Calculated properties

Compound & Symmetry & Theory & Volume [Å³/atom] & observed \\
\hline
Mg2GeSiN4 & Pc & r²SCAN & 11.2 & - \\
La3Pd2Ge2 & Immm & r²SCAN & 25.5 & - \\
paramontroseite vanadium dioxide & Pnma, #62 & r²SCAN & 10.6 & volume 11.21 Å³/atom (diffraction) \\
LuAs3O9 & Cc & r²SCAN+rVV10 & 15.2 & - \\
Cs3Ag3Sb2 & R-3m & r²SCAN+rVV10 & 36.2 & - \\
Ag2BeSiTe4 & I-4, tetragonal & r²SCAN+rVV10 & 27.6 & - \\
Cd$_2$MgSe$_3$ & Imm2, #44 & r²SCAN & 27.9 & - \\
Sc4P3Te & R-3m & r²SCAN & 20.3 & - \\